Computed values

Y2Cr2CSi2 (#12), (100) surface plane, d_slab = 4.3 Å; optPBE-vdW; density of states within about 0.2 eV of the Fermi level 0.908 states/eV per atom; spin polarisation near the Fermi level 13.44 %; largest spin moment on one atom 2.988 μB
CaYRh4Ge4 (#65), Ir incorporated on the Rh sublattice (Ir_Rh), 1 of 12 replaced; BEEF-vdW; substitution energy 0.31 eV
monoclinic germanium dioxide, (001) surface plane, d_slab = 4.4 Å; DFT-r2SCAN; computed smallest direct gap 2.299 eV [experiment: bulk GeO2 (rutile, P42/mnm): band gap 4.68 eV (10 K, optical absorption)]
Heusler MnFe2Si, Pd incorporated on the Si sublattice (Pd_Si), 1 of 8 replaced; DFT-r2SCAN; substitution energy 2.90 eV